DFT results

Compound	Symmetry	System	Theory	Volume [Å³/atom]	experiment
monoclinic AgAuPd2	C2/m	at 5 GPa	vdW-DF-cx	15.4	-
InGaAlP3	P3m1	started as P3m1 (form 2)	SevenNet-0 (machine-learned potential)	22.6	-
trigonal Sn2LaGe2	P-3m1	-	PET-OMat-S (machine-learned potential)	27.5	-
hexagonal MoSSe	P6_3mc	-	PBE+D3(BJ)	18.4	-
Ti	Fm-3m	-	DFT-PBE	17.3	Ti (P63/mmc): volume 17.66 Å³/atom (diffraction)
rhombohedral SnZnN2	R3m	at 10 GPa	PET-OMAD-S+D3(BJ) (machine-learned potential)	12.4	-
Ti3MoRuCo	P4mm	-	MACE-MPA-0 (machine-learned potential)	14.5	-
bcc In	-	-	AM05	25.8	In (I4/mmm): volume 25.49 Å³/atom (diffraction)
Cu2OS	P21/m	-	DFT-PBEsol	11.3	-
tetragonal Bi2MnSr	I-4m2	+1.5% uniaxial strain along [110]	MACE-MPA-0 (machine-learned potential)	30.7	unstrained Bi2MnSr (I4/mmm): volume 30.32 Å³/atom (diffraction)
rhombohedral AlGaN2	R3m	at 0.5 GPa	MACE-MPA-0 (machine-learned potential)	11.1	-
Au2Ni3Sn2	C2/m	-0.75% uniaxial strain along [001]	PET-OMat-S (machine-learned potential)	17.3	-
trigonal SiSe2	P3_121	-0.5% biaxial strain in the (0001) plane	PET-OMat-S+D3(BJ) (machine-learned potential)	24.3	unstrained SiSe2 (Ibam): volume 28.28 Å³/atom (diffraction)
rhombohedral SnSi4Ge5	R3m	-	DFT-PBE	23.5	-
KLiO8I2	R-3m	at 5 GPa	DFT-PBE	14.7	-
tetragonal Zr3HfO8	P-4m2	-	DFT-r2SCAN	11.2	-
Ta4Cr2B	Fd-3m	-	DFT-PBE	15.0	-
Na6PBi	R-3m	+2.4% biaxial strain in the (0001) plane	DFT-PBEsol	25.3	-
orthorhombic Pb2Ni	Pnnm	-	DFT-PBE	24.4	-
hexagonal AlGaNP	P-6m2	-	RPBE	16.1	-
cubic AlGaAs2	F-43m	-	PET-MAD-S 1.6 (machine-learned potential)	22.9	-
tetragonal Ti2LuLaO6	I-42m	-	DFT-PBEsol	11.4	-
trigonal ZnCdO2	P3m1	-2.25% biaxial strain in the (0001) plane	DFT (LDA)	13.2	-
ScAlN2	P3m1	at 6 GPa	DFT-PBE	12.1	-